Computed values

In experiments on NaSbS2 (C2/c), the optical gap is 1.73 eV (at room temperature, by diffuse reflectance, on a powder). monoclinic NaSbS2 in C2/c was studied in DFT-HSE06, where its calculated band gap equals 1.56 eV.

Within r2SCAN+rVV10, tetragonal TlInTe2 in I4/mcm is found to have a density of 7.27 g/cm³, an energy above competing phases of -83 meV/atom and a cohesive energy of 2.98 eV/atom.

Within PBEsol+DMFT at 600 K, LiCoBO3 in P-1 (double counting: following, kelvin: 600) is found to have a magnetic ions' share of the states at the poorer edge of the gap by DMFT, taken as 0 if there is no gap or a wide band sets it of 89 % and a mean lasting moment of the Co atoms by DMFT of 2.9 μB.

Within DFT-HSE06, ThI2Cl2 in I41md is found to have a calculated band gap of 3.44 eV.

Sr5(BO3)3Cl in C2221 was studied in DFT-r2SCAN, where its net moment equals 0.00 μB/atom.

Mg3Ir in P6_3/mmc was studied in DFT-r2SCAN, where its bulk modulus equals 83 GPa.

YAu8In in P4/m was studied in DFT-PBE, where its density equals 15.36 g/cm³, its energy above competing phases equals 13 meV/atom, its cohesive energy equals 3.42 eV/atom and its states at Fermi level equals 0.36 per eV per atom.

La2HfN2Te2 in I4/mmm was studied in r2SCAN+rVV10, where its calculated least direct gap equals 0.86 eV.

Within DFT-r2SCAN, BeTa4N5 in R3m is found to have an energy of formation of -1.25 eV/atom.

Na2SO4 in Fd-3m was studied in DFT-HSE06, where its calculated least direct gap equals 6.68 eV.

Within DFT-HSE06, Te3O8 in C2 is found to have a calculated band gap of 3.17 eV.

Within DFT-r2SCAN, Ru9B7P in Pm is found to have a density of 9.21 g/cm³, an energy above competing phases of 87 meV/atom, a cohesive energy of 6.37 eV/atom and a states at Fermi level of 0.29 per eV per atom.

beta-PdBi2 was studied in DFT-r2SCAN, where its width of the middle 80% of the filled Pd d states equals 2.78 eV.

Within PET-MAD, by classical dynamics at 300 K, HfO2 in C2/m (temperature: 1600) is found to have a linear thermal expansion at 300 K in dynamics under a universal potential of 4.1 10⁻⁶/K.

Within DFT-r2SCAN, Tm4SiN3 in P6_3/mmc is found to have a volume of 15.7 Å³/atom.

Rb2PdPb5 in Cmcm was studied in r2SCAN+rVV10, where its volume equals 39.5 Å³/atom.

Within r2SCAN+U, Rb2MgVF6 in Fm-3m (remark: the magnetic order is undecided) is found to have a largest atomic moment of 2.30 μB, a magnetisation of 0.25 T and a lead of parallel spins over the best other order of 0.0 meV per magnetic atom.

CuPd2F6 in P4_2/mnm was studied in DFT-r2SCAN, where its volume equals 13.2 Å³/atom.

LaZr2Zn6 in P6/mmm was studied in DFT-PBE, where its calculated band gap equals 0.00 eV.

Within DFT-r2SCAN, Re6Al3As in P4/nmm is found to have a net moment of 0.00 μB/atom.

Within DFT-PBE, NaCa2IO6 in P2_1/c is found to have a calculated least direct gap of 2.77 eV.

Zr2TcFe3 in P6_3/mmc was studied in DFT-r2SCAN, where its largest atomic moment equals 2.58 μB, its magnetisation equals 0.00 T, its size of the spin polarisation at Fermi level equals 0.0 % and its lead of parallel spins over the best other order equals -19 meV per magnetic atom.

HoLuS3 in R32 was studied in r2SCAN+rVV10, where its energy of formation equals -2.26 eV/atom.

As measured, LiVO2 (R-3m) has a density of 4.4 g/cm³. layered LiVO2 in R-3m was studied in r2SCAN+U+rVV10, where its density equals 4.22 g/cm³ and its energy above competing phases equals -50 meV/atom.

Experimentally, Tl2Ba2O5 (Pnma) has a volume of 18.17 Å³/atom (diffraction). Within DFT-r2SCAN, Tl2Ba2O5 in Cc is found to have a volume of 18.4 Å³/atom.

TaIrBe in P-62m was studied in DFT-r2SCAN, where its density equals 16.04 g/cm³, its energy above competing phases equals -76 meV/atom, its cohesive energy equals 6.98 eV/atom and its states at Fermi level equals 0.38 per eV per atom.

CsCuZn2Se3 in P6_3/mmc was studied in DFT-HSE06, where its volume equals 25.5 Å³/atom.

Within BEEF-vdW against the same mixture, Hf2NbB4N in P6_3/mmc (compare: mixture) is found to have an energy in BEEF-vdW above the mixture of its competing phases of 18 meV per atom.

Ca2BeSi2O7 in P-421m was studied in DFT-r2SCAN, where its energy of formation equals -3.24 eV/atom.

Within r2SCAN+U, RbCr2F7 in Pmc2_1 is found to have a calculated band gap of 3.34 eV.

Within r2SCAN+rVV10, KVMoO6 in P1 is found to have a net moment of 0.00 μB/atom.

Rb2TlInH4 in Pmc21 was studied in DFT-HSE06, where its calculated least direct gap equals 1.25 eV, its calculated band gap with spin-orbit coupling equals 1.23 eV, its density equals 4.20 g/cm³ and its energy above competing phases equals 30 meV/atom.